Simulation summary

When MgCdGe2O6 [Pmn21] (on the lattice of MgCdSn2O6) is calculated with PBEsol, the conduction-band effective mass is 0.19 m0. When HgCl [I4/mmm] is calculated with r2SCAN+D3(BJ), the volume per atom is 27.2 Å3/atom. Experimentally, HgCl (I4/mmm) has a volume of 27.35 Å³/atom (diffraction). We ran vdW-DF-C09 on Ruddlesden-Popper Ba$_{2}$SnO$_{4}$ and found that its computed E$_{g}$ (direct) is 2.669 eV. When ordered Ga$_{0.75}$Al$_{0.25}$N [Cm, #8] ((100) in-plane biaxial strain of +1%) is calculated with HSE06@PBE, the computed E$_{g}$ (direct) is 3.335 eV. Experimentally, Ga0.75Al0.25N (alloy, P63mc) has a band gap of 3.95 eV (film, 106 nm, 300 K, spectroscopic ellipsometry). When Ge1 Na2 O3 [Cmc2$_{1}$, #36] (at 10 gigapascals) is calculated with mBJ (remark: doubtful), the hole effective mass m$_{h}$* harmonically averaged over directions is 4.707 m0. We ran PBEsol on InGa2P3 [Cm] (+2.25% uniaxial strain along [100]) and found that its computed VBM–CBM gap is 0.99 eV. We ran r2SCAN+D3(BJ) on Cu2 S1 [Cmcm, #63] and found that its bulk modulus B$_{0}$ is 62 GPa. When B1 N2 Sb1 [P3m1, #156] is calculated with rev-vdW-DF2, the formation energy is 0.35 eV atom⁻¹.